{"formula": "Heusler TiCo2Al", "xc": "vdW-DF-cx", "density of states within about 0.2 eV of the Fermi level [states/eV per atom]": 0.547, "mean Fermi velocity [10⁵ m/s]": 2.911, "spin polarisation near the Fermi level [%]": 44.70, "largest spin moment on one atom [μB]": 0.515, "experimental value": "ordered moment 0.35 μB (for Co)"}
{"formula": "2H beta-CuCNS", "xc": "RS-DDH", "computed smallest direct gap [eV]": 4.084, "experimental value": "CuCNS (rhombohedral beta-CuCNS, R3m): smallest direct gap 3.84 eV (film, UV-vis absorption)"}
{"formula": "cubic Ba2HfFeO6", "sg": "Fm-3m", "xc": "BEEF-vdW", "formation energy [eV/atom]": -2.7}
{"formula": "monoclinic Ba2In3Sn", "sg": "Cm", "case": "at the lattice parameters of Sr2In3Sn", "xc": "AM05", "computed band gap [eV]": 0.0}
{"formula": "tetragonal MgMnPt4Au2N2", "sg": "I4/mmm", "xc": "HSE06 hybrid DFT", "remark": "not the ground state", "formation energy [eV/atom]": -0.1}
{"formula": "tetragonal Zn2Cu", "sg": "P4/nmm", "xc": "PET-OMat-S (machine-learned potential)", "volume [Å³/atom]": 14}
{"formula": "Y6LuScO2", "sg": "Fm-3m", "xc": "SevenNet-l3i5 (machine-learned potential)", "bulk modulus [GPa]": 75}
{"formula": "SrHfO3", "sg": "Cmcm", "case": "+3% biaxial strain in the (010) plane, other dimensions held", "xc": "DD-r2SCANH", "computed band gap [eV]": 6.5, "experimental value": "unstrained SrHfO3 (cubic perovskite, Pm-3m): band gap 6.1 eV"}
{"formula": "monoclinic CaZrGeO5", "sg": "C2/c", "case": "(001) plane strained biaxially by +1.6%", "xc": "DD-RSH-CAM", "computed smallest direct gap [eV]": 7.305}
{"formula": "rock-salt ScN", "sg": "Fm-3m", "xc": "DFT (PBEsol)", "Poisson's ratio (Hill average)": 0.191, "longitudinal speed of sound in a polycrystal [km/s]": 9.979, "transverse speed of sound in a polycrystal [km/s]": 6.165, "elastic Debye temperature [K]": 905.2, "experimental value": "Debye temperature 721 K"}
{"formula": "tetragonal K2Cs2SSe", "sg": "P4mm", "xc": "AK13", "remark": "doubtful", "hole mass (harmonic mean over directions) [m_e]": 5.542}
{"formula": "trigonal GaAlBP3", "sg": "P3m1", "xc": "DFT-LDA", "mean electron effective mass [m_e]": 0.39}